Computed values

[SOGGA] MnFe2Al3 (space group P4/mmm, no. 123): net magnetization = 0.54 μB/atom
[AM05] Ta2WCu (space group Fm-3m, no. 225): N(E) within ~0.2 eV of EF = 0.837 states/eV per atom, mean magnitude of the group velocity on the Fermi surface = 3.490 10⁵ m/s
[PBEsol] RbBa2TaO5 (space group Immm) (remark: doubtful): hole effective mass (harmonic mean over directions) = 2.779 m₀
[PBEsol] Rb3LaCl6 (space group C2/m, no. 12): lowest optical phonon frequency at Γ (imaginary shown as negative) = -25.38 1/cm, one-third of the trace of the high-frequency dielectric tensor = 2.505, polarization-averaged long-wavelength refractive index = 1.583
[r2SCAN] NbMo3 (space group Immm, no. 71), 8 GPa: average volume per atom = 15.7 Å³/atom
[SG4] RuB (space group P-6m2), -2% biaxial strain in the (10-10) plane (remark: without LO-TO splitting): highest phonon wavenumber at q = 0 (without LO–TO splitting) = 608 1/cm
[PET-OMat-S (machine-learned potential)] zinc-blende aluminum arsenide: average volume per atom = 23.6 Å³/atom; vs experimental value: volume = 22.67 Å³/atom (diffraction)
[SevenNet-l3i5+D3(BJ) (machine-learned potential)] CsRbLiBi (space group P21/m, no. 11) (remark: doubtful: it relaxed to a cell whose proportions differ from the given one's by over 8%): Hill shear modulus = 6.97 GPa, aggregate Young's modulus Y (VRH) = 17.93 GPa, maximum zone-centre phonon frequency ω_max of the modelled cell = 461.1 1/cm, VRH Poisson's ratio = 0.286, polycrystalline longitudinal sound velocity = 2.303 km s⁻¹, polycrystalline transverse sound velocity = 1.260 km s⁻¹
[AM05] Pd5Sn (space group C2/m, no. 12), -3% biaxial strain parallel to (010): N(E) within ~0.2 eV of EF = 0.621 states/eV per atom
[HISS] RbKS5 (space group Cm, no. 8), 1.5 GPa: calculated bandgap energy = 2.92 eV
[HSE03] GeSi2C3 (space group Cm), +2% biaxial strain in the (001) plane, other dimensions held: calculated bandgap energy = 1.06 eV
[N12] TiCuB (space group Cmcm, no. 63), -0.75% biaxial strain parallel to (001): N(E) within ~0.2 eV of EF = 0.365 states/eV per atom, E(ε) − E(0) = 1.586 meV/atom, average in-plane stress (tensile positive) = -2.937 GPa
[PET-MAD-S 1.6 (machine-learned potential)] SrAg2P4 (space group I4/mmm, no. 139): Hill shear modulus = 21.65 GPa, aggregate Young's modulus Y (VRH) = 58.04 GPa, second-order elastic constant C11 = 104.1 GPa, second-order elastic constant C12 = 27.38 GPa, second-order elastic constant C13 = 44.93 GPa, second-order elastic constant C33 = 105.7 GPa
[rVV10] Mg2ZnI6 (space group C2/m, no. 12): Hill shear modulus = 9.84 GPa, aggregate Young's modulus Y (VRH) = 25.46 GPa, VRH Poisson's ratio = 0.293
[r2SCAN] Pd2AgSn2 (space group P-3m1): enthalpy of formation = -0.36 eV per atom
[SOGGA11] V4LiCuC2 (space group P-6m2, no. 187): average volume per atom = 12.6 Å³/atom
[r2SCAN] ordered Ba0.75Ca0.25Se (space group P4/mmm, no. 123) (remark: without LO-TO splitting): highest phonon wavenumber at q = 0 (without LO–TO splitting) = 191 1/cm
[HSE06] IrRhIn2 (space group P4/mmm, no. 123): enthalpy of formation = -0.43 eV per atom
[PBEsol] SrMgO2 (space group P4/nmm), on the lattice of BaMgO2: one-third of the trace of the high-frequency dielectric tensor = 3.717, polarization-averaged long-wavelength refractive index = 1.928, birefringence Δn (ne − no) = 0.064
[MS-PBEl] TaTiSi2As2 (space group P4mm): calculated bandgap energy = 0.00 eV
[r2SCAN] AgAlSe2 (silver aluminum selenide) (space group P-4m2, no. 115), -0.75% biaxial strain parallel to (001): a = 3.909 angstrom, c = 6.385 angstrom, D_calc = 4.984 g cm⁻³, mean NN distance = 2.467 angstrom, shortest bond length from Al to its first coordination sphere = 2.407 angstrom, longest Al bond length in the first coordination shell = 2.407 angstrom; vs experimental value: unstrained AgAlSe2 (chalcopyrite, I-42d): density = 4.99 g/cm³ (298 K)
[r2SCAN] GaAl2N3 (space group P3m1, no. 156), -1% strain applied along the [0001] axis: average Poisson strain = 0.164 %
[r2SCAN] Ta2FeCoPt4 (space group Cmmm, no. 65): enthalpy of formation = -0.60 eV per atom
[r2SCAN+rVV10] Hf2Ti2CN3 (space group P-3m1, no. 164): average volume per atom = 10.7 Å³/atom
[r2SCAN] V5Ni (space group P-1): N(E) within ~0.4 eV of EF = 1.041 states/eV per atom, maximum zone-centre phonon frequency ω_max of the modelled cell = 317.6 1/cm
[MS1] Hf2Co (space group P-3m1, no. 164): enthalpy of formation = -0.01 eV per atom
[HSE06] WCo (space group Pmma, no. 51), -0.75% biaxial strain parallel to (001): average volume per atom = 12.5 Å³/atom
[SevenNet-l3i5 (machine-learned potential)] Ta2Mo4CrWN4 (space group I4mm, no. 107): average volume per atom = 12.1 Å³/atom
[r2SCAN] Al5P3AsSb (space group R3m, no. 160): D_calc = 3.116 g cm⁻³, mean NN distance = 2.412 angstrom, a = 3.995 angstrom, c = 49.12 angstrom, average Al-site bond length (4 nearest neighbors) = 2.452 angstrom
[HSEsol] LaAl (space group Pm-3m), on the lattice of YAl: N(E) within ~0.2 eV of EF = 0.279 states/eV per atom, mean magnitude of the group velocity on the Fermi surface = 5.242 10⁵ m/s
[HSE06] LaMoNAs (space group P4/nmm, no. 129), in the unit cell of LaRuNAs: N(E) within ~0.2 eV of EF = 0.434 states/eV per atom
[r2SCAN] GaAlNAs (space group Cc, no. 9): D_calc = 4.865 g cm⁻³, mean NN distance = 2.071 angstrom, a = 7.165 angstrom, cell length b = 7.159 angstrom, c = 6.062 angstrom, lattice angle β of the conventional cell = 125.4 degrees